crystal & symmetry & case & expt. & functional & remark & result \\
\hline
Gd$_2$Ni$_2$Zn & P4/mbm, no. 127 & (100) face & - & r²SCAN & perhaps lowered by a distortion & specific surface energy 1.3 J/m² \\
Sc$_3$P$_2$Se & P-3m1, no. 164 & (10-12) face & - & r²SCAN & - & non-dissociative NH$_3$ adsorption energy with the r2SCAN functional -1.06 eV \\
Ru2VGe & Fm-3m & (211) surface & - & r²SCAN & - & specific surface energy 2.1 J/m² \\
BiTaO$_4$ & Pnna, no. 52 & - & BiTaO4 (P-1): band gap 2.77 eV (powder, UV-visible diffuse reflectance) & r2SCAN0 & - & computed band-gap energy 5.6 eV \\